Calculated properties

Task: estimate the r²SCAN result for PbCO3 [R3m].
Answer: enthalpy of formation -1.48 eV/atom
Experimentally, PbCO3 (cerussite, Pnma) has a formation enthalpy of -699.2 kJ/mol (298.15 K).

Task: estimate the r²SCAN+D4 result for WMoO6 [P4mm].
Answer: enthalpy of formation -2.17 eV/atom

Task: estimate the an independent-particle absorption spectrum (r²SCAN, shifted to HSE06's gap) result for KNa$_2$Au$_3$H$_9$ [I4/mmm] (remark: by direct transitions alone, 0.07 eV above the indirect gap).
Answer: optical absorption edge taken at α = 1 μm⁻¹ 1.23 eV

Task: estimate the G0W0 from r²SCAN result for zinc-blende BAs (start: r²SCAN).
Answer: minimum direct gap from r²SCAN-based G₀W₀ 4.29 eV and minimum direct gap minus fundamental gap from G0W0 on top of r2SCAN 2.22 eV
In the lab, it shows a smallest direct gap of 4.12 eV (298 K, ellipsometry).

Task: estimate the a learned potential, which relaxed it where DFT didn't result for MgGa [Pm-3m].
Answer: MLIP-optimized volume 19.06 Å³ per atom, E$_{form}$ (relaxed and evaluated with an ML potential) -0.108 eV/atom and energy above the convex hull after relaxation with a machine-learned potential alone 36 meV/atom

Task: estimate the r²SCAN+rVV10 result for Ba$_2$N [R$\bar{3}$m].
Answer: net magnetic moment μ 0.00 μ_B/atom

Q: What does r²SCAN give for Zr2GeWN6 [R3]?
A: The enthalpy of formation is -0.87 eV/atom.

Task: estimate the r²SCAN result for ScNi$_3$B [Pm$\bar{3}$m].
Answer: net magnetic moment μ 0.00 μ_B/atom

Task: estimate the r²SCAN+rVV10 result for cubic SnWO$_4$.
Answer: cell volume per atom 15.7 Å³ per atom
Experiment gives SnWO4 (Pnna) a volume of 13.65 Å³/atom (diffraction).

Q: What does r²SCAN, from the optical spectrum give for ScAu$_2$ [I4/mmm]?
A: The Drude plasma frequency is 4.61 eV.

Q: What does r²SCAN give for SrCuScSe$_3$ [Cmcm]?
A: The theoretical energy band gap is 0.94 eV.

Q: What does r²SCAN+rVV10 give for K$_2$ZnMo$_2$O$_8$·2H$_2$O [P$\bar{1}$]?
A: The enthalpy of formation is -1.84 eV/atom.

Q: What does optB86b-vdW give for NbTe$_4$ [P4/mcc]?
A: The net magnetic moment μ is 0.00 μ_B/atom.

Task: estimate the r²SCAN+rVV10 result for LiYSn [P6$_3$mc].
Answer: net magnetic moment μ 0.00 μ_B/atom

Task: estimate the GGA-PBEsol result for RuIrP [F-43m] (wavelength: 450, thickness: 10).
Answer: chroma √(a*² + b*²) 15, flat-surface absorptance averaged over the solar spectrum 28 %, visible light transmission (VLT) at 10 nm film thickness 45 %, spectral width of the hyperbolic region 0.00 eV and polarised reflectance contrast ΔR at 450 nm 0 points

Q: What does r²SCAN give for Li$_2$Au$_3$Sn [P$\bar{3}$m1]?
A: The enthalpy of formation is -0.42 eV/atom.